Simulation summary

When BeCl2 (orthorhombic, Ibam) is measured, the density is 1.9 g/cm³. r²SCAN0 predicts that BeCl2 (I-43m) has a calculated smallest valence-to-conduction band separation at the same k-point of 9.23 eV, a mass density of 0.60 g cm⁻³ and an energy relative to competing phases of 22 meV atom⁻¹.
HSE06 gives Cs2Sr3Si8 (cesium strontium silicide) (R-3m, rhombohedral) a calculated smallest valence-to-conduction band separation at the same k-point of 1.63 eV.
r²SCAN+rVV10 predicts that Bi2CuO4Br (C2/m) has a calculated smallest valence-to-conduction band separation at the same k-point of 1.16 eV.
HSE06 gives tetragonal perovskite AgCsF3 a calculated smallest valence-to-conduction band separation at the same k-point of 2.17 eV and a mass density of 5.25 g cm⁻³.
r²SCAN+rVV10 predicts that Pr5C2Cl9 (P-1, triclinic) (remark: 4f levels left out) has a calculated smallest valence-to-conduction band separation at the same k-point of 1.75 eV.
Measurements on Ca2BN2Cl (orthorhombic) find a density of 2.5 g/cm³ (from X-ray cell). Measurements on Ca2BN2Cl (Pnma) find a band gap of 3.99 eV (powder, diffuse reflectance). HSE06 gives Ca2BN2Cl (R-3m, rhombohedral) a calculated smallest valence-to-conduction band separation at the same k-point of 4.55 eV, a mass density of 2.41 g cm⁻³ and an energy relative to competing phases of -47 meV atom⁻¹.
When Ca3SiO (Pnma) is measured, the band gap is 0.87 eV (powder, diffuse reflectance). r2SCAN gives Ca3SiO (Pnma) a calculated smallest valence-to-conduction band separation at the same k-point of 0.33 eV.
HSE06 predicts that BaAl2Te4 (I422) has a calculated smallest valence-to-conduction band separation at the same k-point of 2.47 eV.
Measurements on AgBiI4 (alloy, Fd-3m) find a smallest direct gap of 1.8 eV (film, UV-vis absorption). HSE06 predicts that silver bismuth tetraiodide (P2/m, monoclinic) has a calculated smallest valence-to-conduction band separation at the same k-point of 2.10 eV, a mass density of 5.34 g cm⁻³ and an energy relative to competing phases of 35 meV atom⁻¹.
HSEsol gives RbKHgTe2 (rubidium potassium mercury telluride) (I-4m2, tetragonal) a calculated smallest valence-to-conduction band separation at the same k-point of 0.38 eV, a mass density of 5.20 g cm⁻³ and an energy relative to competing phases of 194 meV atom⁻¹.
r2SCAN gives Si2B11O10S7 (P-3, trigonal) a calculated smallest valence-to-conduction band separation at the same k-point of 3.36 eV.
r²SCAN+U predicts that MnAg2OF4 (P4/m, tetragonal) has a calculated smallest valence-to-conduction band separation at the same k-point of 1.57 eV.